DFT results

Task: estimate the PBE0 result for TlGeBr2Cl (Cm).
Answer: cell volume per atom 37.5 Å3/atom

Task: estimate the r2SCANh result for PdCu2Cs4S6 (C2/m).
Answer: cell volume per atom 32.1 Å3/atom

When ReTlO4 (P21/c) is measured, the volume is 18.22 Å³/atom (diffraction).
Q: What does r2SCAN give for ReTlO4 (P213) (spin polarization neglected)?
A: The cell volume per atom is 19.0 Å3/atom.

Task: estimate the r2SCAN result for Al5RhSc (P4/mmm).
Answer: cell volume per atom 16.9 Å3/atom

Task: estimate the r2SCAN result for Lu3N2 (R-3m).
Answer: cell volume per atom 16.5 Å3/atom

Task: estimate the PBEsol result for Zr2NH (P3m1).
Answer: cell volume per atom 12.3 Å3/atom

Task: estimate the HSE06 result for Ga3MgN3 (P3m1).
Answer: cell volume per atom 11.6 Å3/atom

Q: What does r2SCAN give for ordered K2.5Li2.5Sb (P-3m1)?
A: The cell volume per atom is 40.1 Å3/atom.

Q: What does r2SCAN give for Nb2AgRbO6 (R3m)?
A: The cell volume per atom is 13.1 Å3/atom.

Q: What does r2SCAN give for Tl2AcRa (Amm2)?
A: The cell volume per atom is 40.8 Å3/atom.

Task: estimate the r2SCAN result for Bi2Ag2Th (P-3m1).
Answer: cell volume per atom 28.7 Å3/atom

Task: estimate the r2SCAN result for MgNiN (P-6m2).
Answer: cell volume per atom 13.6 Å3/atom

Experiment gives NbLi3O4 (I-43m) a volume of 9.30 Å³/atom (295 K, diffraction).
Task: estimate the HSE06 result for cation-ordered rocksalt NbLi3O4.
Answer: cell volume per atom 9.2 Å3/atom

Task: estimate the r2SCAN result for Ga2ZnPdLi2 (P-3m1).
Answer: cell volume per atom 13.9 Å3/atom

Q: What does r2SCAN give for Ca2NF (Fd-3m)?
A: The cell volume per atom is 15.3 Å3/atom.

Q: What does r2SCAN give for Ti12Hg7Sr5O36 (Imm2)?
A: The cell volume per atom is 11.7 Å3/atom.

Task: estimate the r2SCAN result for RuLi2O3 (P21/m) (spin polarization neglected).
Answer: cell volume per atom 8.6 Å3/atom

Q: What does r2SCAN give for BPN2 (P21)?
A: The cell volume per atom is 9.4 Å3/atom.

Q: What does r2SCAN give for LuAs2P3 (P21/m)?
A: The cell volume per atom is 20.9 Å3/atom.

Task: estimate the r2SCAN result for Rh2ScSb (I4/mmm).
Answer: cell volume per atom 16.4 Å3/atom

As measured, PbIn2S4 (Pnma) has a volume of 22.13 Å³/atom (diffraction).
Task: estimate the r2SCAN+rVV10 result for PbIn2S4 (Pnma).
Answer: cell volume per atom 22.2 Å3/atom

Task: estimate the r2SCAN+rVV10 result for BiSrI (P4/nmm).
Answer: cell volume per atom 35.1 Å3/atom

Measurements on BeLi2SiO4 (Pc) find a volume of 8.88 Å³/atom (diffraction).
Task: estimate the r2SCAN result for beta-BeLi2SiO4.
Answer: cell volume per atom 8.8 Å3/atom

Task: estimate the r2SCAN result for Au2PdNb (Pmmn).
Answer: cell volume per atom 16.7 Å3/atom

Q: What does r2SCAN+rVV10 give for SrTe3 (Pm-3n)?
A: The cell volume per atom is 30.6 Å3/atom.

Q: What does r2SCAN give for Bi2MgCa (P4/nmm)?
A: The cell volume per atom is 30.0 Å3/atom.

In the lab, Na2TeO4 (Pbcn) shows a volume of 13.22 Å³/atom (diffraction).
Task: estimate the r2SCAN result for Na2TeO4 (Imma).
Answer: cell volume per atom 13.8 Å3/atom

Task: estimate the r2SCAN+rVV10 result for La3TaSb5 (P63/mcm).
Answer: cell volume per atom 27.6 Å3/atom

Task: estimate the r2SCAN result for PbBaO2 (Pm).
Answer: cell volume per atom 20.0 Å3/atom

Q: What does r2SCAN+rVV10 give for RaLiF3 (R-3m)?
A: The cell volume per atom is 13.3 Å3/atom.

Q: What does r2SCAN give for Y4P3Se (Pm-3m)?
A: The cell volume per atom is 23.1 Å3/atom.

Q: What does r2SCAN give for TaTiLaO6 (P312)?
A: The cell volume per atom is 13.5 Å3/atom.